First-principles data

r²SCAN gives the (120) surface plane of AgLi3S2 (Ibam) a γ_surf of 0.5 J/m². r²SCAN gives MgZr4C3 (R-3m) a calculated density of 5.50 g/cc, an E_hull (compound itself excluded from the hull) of 16 meV atom⁻¹, an atomisation energy per atom of 6.71 eV atom⁻¹ and a DOS(E_F) of 0.30 per eV per atom. r2SCAN+D4 predicts that Hg3F2 (Fdd2) has a formation energy from the elements of -1.0 eV atom⁻¹. r2SCAN+rVV10 gives cadmium arsenate (P21/c) a formation energy from the elements of -1.5 eV atom⁻¹. Experiment gives Cd3(AsO4)2 (phase not stated) a formation enthalpy of -1934.3 kJ/mol, or -1.5421 eV/atom (298.15 K). HSE06+D3 predicts that chalcopyrite zinc germanium phosphide (I-42d) (temperature: 300) has a κ_L along the highest-κ_L direction (BTE, HSE06, 300 K) of 48.74 W/m-K, a mean lattice contribution to the thermal conductivity at room temperature with all elements monoisotopic (Boltzmann equation, HSE06) of 53.71 W/m-K, a 4ph share of the total scattering rate of heat-carrying phonons at room temperature (HSE06 phonon BTE) of 9.7 %, a thermal-conductivity-weighted median phonon mean free path at room temperature from HSE06 BTE calculations of 577.6 nm, a κ_ph(300 K) along a from HSE06 Boltzmann transport calculations of 48.74 W/m-K and a b-axis lattice thermal conductivity at room temperature (HSE06, phonon BTE) of 48.74 W/m-K. Measurements on it find a thermal conductivity of 35 W/(m K) (single crystal, in the basal plane). HSE06 predicts that SnIn5Sb3Te (P1) has a thermal-conductivity-weighted median phonon mean free path at room temperature from HSE06 BTE calculations of 152.0 nm and a 4ph share of the total scattering rate of heat-carrying phonons at room temperature (HSE06 phonon BTE) of 14.9 %. r2SCAN+rVV10 gives the (110) surface plane of antiperovskite Ca3SbN an ionization energy of 2.0 eV. evGW0 from r2SCAN gives Al3AgAs2Te2 (P-4m2) a minimum direct band gap (evGW0) of 2.07 eV. Boltzmann equation in r2SCAN+rVV10 predicts that gallium(III) sulfide (P-3m1) has a fractional contribution of intermode tunnelling to κ_ph at room temperature from the phonon Boltzmann equation in r2SCAN of 3.57 %, a ratio of maximum to minimum directional lattice thermal conductivity at room temperature from the Boltzmann transport equation with the r2SCAN functional of 6.14, a smallest principal value of the lattice thermal conductivity tensor at room temperature from r²SCAN with van der Waals interactions of 1.00 W/m-K, an average frequency-normalised phonon broadening at room temperature from r2SCAN including dispersion interactions of 3.7 % and a r2SCAN BTE lattice thermal conductivity at room temperature, averaged over x, y and z of 4.45 W/m-K. r²SCAN predicts that strontium azide (Fddd) has a lattice contribution to the thermal conductivity at room temperature, maximized over direction (Boltzmann equation, r2SCAN functional) of 1.76 W/m-K. r2SCAN, Reuss's bound at 300 K gives spinel magnesium chromite a r2SCAN-calculated K_Reuss at room temperature of 182.0 GPa. As measured, MgCr2O4 (Fd-3m) has a bulk modulus of 182.5 GPa (normal spinel, literature compression study). Boltzmann equation in the hybrid HSE06 predicts that layered hexagonal MoMgN2 (temperature: 300) has an average κ_L at room temperature (HSE06, BTE) of 59.69 W/m-K, a lowest directional lattice thermal conductivity at room temperature from the Boltzmann transport equation with HSE06 of 31.83 W/m-K, a HSE06 Boltzmann-transport lattice thermal conductivity anisotropy (highest/lowest direction) at room temperature of 2.31, a mean ratio of phonon linewidth to phonon frequency at room temperature from the Boltzmann equation with HSE06 force constants of 0.44 % and an off-diagonal share of the lattice thermal conductivity at room temperature in an HSE06 BTE calculation of 0.25 %. PBEsol predicts that Sn2Cu4Sr (I4/mcm) has a formation energy from the elements of -0.2 eV atom⁻¹. Boltzmann equation in r2SCAN predicts that Al2MgSiN4 (I-42m) has a fractional contribution of intermode tunnelling to κ_ph at room temperature from the phonon Boltzmann equation in r2SCAN of 0.00 %, a ratio of maximum to minimum directional lattice thermal conductivity at room temperature from the Boltzmann transport equation with the r2SCAN functional of 1.06, a κ_lat along the lowest-conductivity axis (T = 300 K, BTE, r²SCAN) of 118.84 W/m-K, a ⟨Γ/ω⟩ (phonon BTE, r2SCAN, 300 K) of 0.20 % and an average lattice thermal conductivity at room temperature (r2SCAN) of 123.4 W/m-K. r2SCAN+U predicts that Rb2MnO4 (Pnma) has a volume of 18 Å3/atom. PBEsol predicts that the (0001) surface plane of V3Ti4 (R-3m) has a γ_surf of 2.1 J/m². r2SCAN+U predicts that NiZnGe2O6 (R3) has an incompressibility of 206 GPa. r²SCAN predicts that ZrTa3N6 (P21/m) has a shear elastic modulus of 151 GPa and a Young's modulus (Y) of 386 GPa. r²SCAN predicts that Nb2LaLi2O7 (I4/mmm) has a calculated density of 5.21 g/cc, an E_hull (compound itself excluded from the hull) of 54 meV atom⁻¹, an atomisation energy per atom of 6.29 eV atom⁻¹ and a DOS(E_F) of 0.10 per eV per atom. HSEsol predicts that Sr2OTe (P4/nmm) has a static k value of 12. r²SCAN gives CdBaK2P2 (Pmc21) a volume of 29 Å3/atom. HSE06 predicts that HoNa2RbBr6 (C2) (remark: 4f levels left out) has a calculated E_g^dir of 5.87 eV and a calculated E_g (with SOC) of 5.67 eV. r2SCAN+rVV10 predicts that the (010) surface of CsLaCdTe3 (Cmcm) has an ionization energy of 3.4 eV. PBEsol predicts that double perovskite barium manganese tungstate (temperature: 300) has a proportion of heat-carrying phonon scattering caused by 4-phonon interactions at room temperature (Peierls-Boltzmann equation, DFT-PBEsol) of 21.2 % and a Λ_50 (PBEsol phonon BTE, 300 K) of 3.4 nm. r²SCAN predicts that Ti3Ge7O20 (Cmmm) has a volume of 10 Å3/atom. Boltzmann equation in the hybrid HSE06 predicts that CdHg3Te4 (P-43m) (temperature: 300) has an average κ_L at room temperature (HSE06, BTE) of 1.10 W/m-K, a lowest directional lattice thermal conductivity at room temperature from the Boltzmann transport equation with HSE06 of 1.10 W/m-K, a HSE06 Boltzmann-transport lattice thermal conductivity anisotropy (highest/lowest direction) at room temperature of 1.00 and a mean ratio of phonon linewidth to phonon frequency at room temperature from the Boltzmann equation with HSE06 force constants of 6.10 %. r²SCAN predicts that the (332) surface of C16 Zr2Ni (I4/mcm) (no spin) has a work function of 3.8 eV. r²SCAN predicts that Cs2Mg3SnP4 (Cm) has a shear elastic modulus of 23 GPa and a Young's modulus (Y) of 58 GPa. r2SCAN+U gives sarcopside ferrous phosphate a shear elastic modulus of 43 GPa and a Young's modulus (Y) of 113 GPa. r²SCAN gives the (105) surface plane of Th4CN3 (I4/mmm) a γ_surf of 1.4 J/m². PBE0 predicts that PtAlO4 (I41md) has a calculated bandgap energy of 0.9 eV. HSE06 predicts that Sn3SrO4 (P-62c) has a calculated E_g^dir of 2.35 eV.